First-principles data

PBEsol run on rhombohedral molybdenum cobalt silicide MoCo3Si4 [No. 146], (0001) biaxial strain, ε = -0.5% finished: cell volume per atom = 11.6 Å3/atom
PBEsol run on rhombohedral Al7PAs4Sb2 [No. 160] finished: elastic tensor component C33 = 132.8 GPa, elastic tensor component C44 = 31.21 GPa, Poisson's ratio (Hill) = 0.271, hardness (Vickers, empirical estimate) = 5.457 GPa, polycrystalline P-wave velocity = 5.546 km/s, S-wave velocity of the polycrystalline material = 3.108 km/s
r2SCAN run on tetragonal Fe2B [I4/mcm] finished: cell volume per atom = 9.1 Å3/atom; vs experiment: volume 9.24 Å³/atom (diffraction)
vdW-DF run on cubic TiHfYKO6 [No. 216], 2 GPa finished: electron band mass = 0.52 mₑ
LDA run on tetragonal Ti-Co-Al compound Ti2Co3Al3 [No. 99] (remark: doubtful: it includes the strain energy of another functional's geometry) finished: formation energy per atom = -0.45 eV atom⁻¹
PBEsol run on orthorhombic Cu3AsSeS3 [No. 40] finished: formation energy per atom = -0.21 eV atom⁻¹
HSE06 run on tetragonal HgMn2S2Te [No. 119] (remark: not the ground state) finished: largest local spin magnetic moment μ_spin = 4.480 Bohr magnetons
GW (G0W0 from HSE06) run on Pb5S2SeTe2 [I4mm], at 2 GPa finished: computed lowest direct band-gap energy E_dir = 0.697 eV
r2SCAN run on monoclinic Ag6Si2O7 [No. 13], +3% strain along [010], no Poisson relaxation finished: computed E_gap = 0.55 eV
LDA run on tetragonal tin mercury sulfide Sn2HgS3 [No. 139] (remark: without LO-TO splitting) finished: highest Γ-point phonon frequency = 194 cm^-1
PET-OMat-S (machine-learned potential) run on Nb5MoSn2 [P-4m2], -3% biaxial strain in the (001) plane, other dimensions held finished: E_strained − E_unstrained = 42.21 meV per atom, avg. in-plane stress (+ = tension) = -13.54 GPa
EAM (force field) run on CuAl8 [I4/mmm] finished: cell volume per atom = 14.9 Å3/atom
BEEF-vdW run on rhombohedral ordered NbGa0.5Al1.5 [No. 166] finished: elastic tensor component C44 = 87.82 GPa, Poisson's ratio (Hill) = 0.243, polycrystalline P-wave velocity = 6.614 km/s, S-wave velocity of the polycrystalline material = 3.851 km/s, Debye temperature from elastic constants = 506.4 K
PBEsol run on MgIn2Se2S2 [C2] finished: hole eff. mass (directional harmonic avg.) = 0.387 mₑ, Hill shear modulus = 15.64 GPa, Hill-averaged Young's modulus = 40.31 GPa, Poisson's ratio (Hill) = 0.288, polycrystalline P-wave velocity = 3.494 km/s
PBEsol run on orthorhombic Mn-Ga-Al compound MnGaAl3 [No. 74] finished: formation energy per atom = -0.14 eV atom⁻¹
r2SCAN run on trigonal Zn3Hg3Se4Te2 [No. 156], (0001) biaxial strain, ε = +3% finished: cell volume per atom = 29.0 Å3/atom